compound  symmetry  case  functional  result  measured
Ta3W3C2N  P3  -  DFT-r2SCAN  density 16.07 g/cm³; average distance from each atom to its closest neighbor 2.119 Å; unit-cell edge length a 5.269 Å; c lattice constant 4.868 Å; mean distance between the tungsten site and the 3 closest atoms 2.107 Å  -
IrPt3Si4  Pm  -  DFT-r2SCAN  density of states within about 0.2 eV of the Fermi energy 0.226 states/eV per atom  -
IrNi3GeSi3  Pm  biaxial ε∥ = +1.5%, (001) plane  DFT-PBEsol  longest Ge–X distance (X = first-shell neighbor) 2.792 Å; strain perpendicular to the (001) plane -1.519 %  -
CaOsO3  I4/mcm  uniaxial strain ∥ [110]: +2.25%  DFT-PBE  density of states within about 0.2 eV of the Fermi energy 0.519 states/eV per atom; strain energy 3.020 meV per atom; σ (uniaxial, tension positive) 3.877 GPa  -
wurtzite AlP  P63mc  -  HSE06@PBE  calculated Eg^dir 3.152 eV  AlP (phase not stated): smallest direct gap 3.62 eV (77 K)
Zn2ScAl3O8  R-3m  biaxial ε∥ = +0.8%, (0001) plane  DFT-HSE06  calculated Eg 5.41 eV  -
ordered InSe0.5S0.5  P-6m2  -  DFT (LDA)  atomic volume 26.4 A^3/atom  -
hexagonal GaP  -  biaxial ε∥ = -2%, (10-10) plane  DFT (LDA)  atomic volume 19.5 A^3/atom  unstrained GaP (F-43m): volume 20.24 Å³/atom (diffraction)